Computed values

At the SCAN level, a free-standing 2D crystal of Hg6TeS3Se2 (+1.6% biaxial strain in its plane) (remark: doubtful) shows an ionization energy of 5.53 eV.
At the PBEsol level, In2ScBN4 (space group R3m) shows a hole effective mass (harmonic mean over directions) of 0.580 m0.
According to r2SCAN, orthorhombic NaHCl2 (space group Pnnm) (+4.5% uniaxial strain along [010]) has an average volume per atom of 20.9 A^3/atom.
According to WC, Mn2TiS4 (space group Cm) (+0.8% biaxial strain in the (001) plane) has a net spin moment of 1.29 Bohr magnetons per atom.
At the r2SCAN level, tetragonal WNi5Al4 (space group P4/mmm) (+3% biaxial strain in the (001) plane) shows a lattice parameter a of 2.881 Å, a c-axis length of 14.68 Å, a volumetric mass density of 7.976 g/cm^3, a nearest-neighbor distance averaged over all atoms of 2.488 Å, a shortest center-to-vertex distance in the W coordination polyhedron of 2.640 Å and a longest W bond length in the first coordination shell of 2.881 Å.
At the PET-MAD-S 1.6 (machine-learned potential) level, SrLi6F8 (space group R-3) shows a bulk elastic modulus of 59 GPa.
At the MACE-MPA-0 (machine-learned potential) level, tetragonal RuNi8 (space group I4/mmm) shows a lowest zone-center optical phonon frequency (negative if imaginary) of 152.7 cm^-1.
According to r2SCAN+rVV10, orthorhombic Zn3Sn5 (space group Pmmm) (remark: doubtful) has a D(E) averaged from about 0.2 eV below to about 0.2 eV above EF of 0.386 states/eV per atom.
According to WC, Y2TiIrSi2 (space group P-4m2) (on the lattice of Y2TiCoSi2) has a calculated bandgap of 0.00 eV.
At the PBEsol level, Rb2LiGaF6 (space group Fm-3m) (on the lattice of K2LiGaF6) shows a bulk elastic modulus of 71 GPa.
Experimentally, unstrained VCoSi (Pnma) has a volume of 12.23 Å³/atom (293 K, diffraction). According to PBEsol, orthorhombic VCoSi (space group Pnma) (+1% biaxial strain in the (010) plane) has an average volume per atom of 11.8 A^3/atom.
At the BEEF-vdW level, monoclinic SnPbGe2 (space group Cc) shows a D(E) averaged from about 0.4 eV below to about 0.4 eV above EF of 0.136 states/eV per atom.
According to PBEsol, orthorhombic YWO4 (space group Cmmm) has an elastic Debye temperature θD of 446.9 K.
At the HSE06 level, LuVPO (space group Pmma) (-1% biaxial strain in the (100) plane) shows a largest local spin magnetic moment μ_spin of 2.159 Bohr magnetons, an E_strain of 2.830 meV per atom and a mean in-plane normal stress in the tension-positive convention of -2.682 GPa.
According to r2SCAN, trigonal ordered Cs0.5Na0.5CdSb (space group P-3m1) (-1.5% uniaxial strain along [1-100]) has an average volume per atom of 32.7 A^3/atom.
At the rev-vdW-DF2 level, trigonal Ga2SSe2 (space group P-3m1) (on the lattice of Sb2SSe2) shows a calculated bandgap of 0.00 eV.
According to HSE03, Mg2Pt4B (space group Cmmm) (-1% biaxial strain in the (001) plane) has a calculated bandgap of 0.00 eV.
Measurements on Cu2SiS3 (Cc) find a band gap of 2.56 eV (powder). According to r2SCAN, monoclinic Cu2SiS3 (space group Cc) has a calculated minimum vertical band gap of 1.614 eV.
According to PBEsol, tetragonal TiTa4Fe5 (space group P4/mmm) (+2.4% biaxial strain in the (001) plane) (remark: doubtful) has a net spin moment of 0.35 Bohr magnetons per atom.
At the BLYP level, triclinic Mg3CuTi4N8 (space group P1) shows a D(E) averaged from about 0.4 eV below to about 0.4 eV above EF of 0.091 states/eV per atom.
According to OFR2, tetragonal PuAl (space group P4/mmm) (remark: doubtful: it includes the strain energy of another functional's geometry) has a ΔEf of -0.36 eV/atom.
According to revPBE0, stannite Cu2CdSiTe4 (space group I-42m) (+2.4% biaxial strain in the (110) plane) (remark: doubtful: the k-points may have missed a band edge, or a crossing of bands) has a calculated bandgap of 1.74 eV.
According to LDA, tetragonal Cs2AgGeBr5Cl (space group I4mm) (on the lattice of Cs2AgPbBr5Cl) has a D(E) averaged from about 0.2 eV below to about 0.2 eV above EF of 0.139 states/eV per atom.
Measurements on TaNO (P21/c) at ambient pressure find a band gap of 2.4 eV. At the PBEsol level, β-TaNO (space group P21/c) (at 10 GPa) shows a calculated bandgap of 1.83 eV.
At the HSE06 level, monoclinic VHg (space group P21/m) (remark: doubtful) shows a D(E) averaged from about 0.2 eV below to about 0.2 eV above EF of 0.471 states/eV per atom.
According to SevenNet-l3i5 (machine-learned potential), BaSr4Mg4 (space group I4/mmm) (remark: doubtful: it relaxed to a cell whose proportions differ from the given one's by over 8%) has a bulk elastic modulus of 16 GPa.
According to PBEsol, ZrSi5N8 (space group I-4) has an average electron effective mass of 1.01 m0.
In the lab, Na3TaF8 (C2/c) shows a = 11.52, b = 5.38, c = 11.21 Å (X-ray diffraction, on the paper's own axes). At the r2SCAN level, monoclinic Na3TaF8 (space group C2/c) (+1% biaxial strain in the (100) plane) shows a lattice parameter a of 11.46 Å, a length of lattice vector b of 5.368 Å, a c-axis length of 11.17 Å, a volumetric mass density of 4.544 g/cm^3, a nearest-neighbor distance averaged over all atoms of 2.075 Å and a shortest center-to-vertex distance in the F coordination polyhedron of 1.996 Å.
At the r2SCAN level, monoclinic LaY2Co4Ga2 (space group C2/m) shows a near-EF spin polarization of -21.75 % and a largest local spin magnetic moment μ_spin of 1.513 Bohr magnetons.
At the vdW-DF2 level, Ti2PBi (space group P63/mmc) shows a C33 of 137.2 GPa, a C44 of 68.80 GPa, a Poisson's ratio (Voigt–Reuss–Hill average) of 0.255, an aggregate compressional wave velocity VP of 4.712 km s⁻¹, a polycrystalline transverse sound velocity of 2.701 km s⁻¹ and an elastic Debye temperature θD of 326.2 K.
According to PET-OMat-S (machine-learned potential), tetragonal ordered Cd0.2Zn0.8S0.2Se0.8 (space group I-4m2) has an average volume per atom of 24.0 A^3/atom.
At the HSE03 level, orthorhombic MnAu2In (space group Pmmm) shows a D(E) averaged from about 0.4 eV below to about 0.4 eV above EF of 0.308 states/eV per atom and a largest local spin magnetic moment μ_spin of 4.461 Bohr magnetons.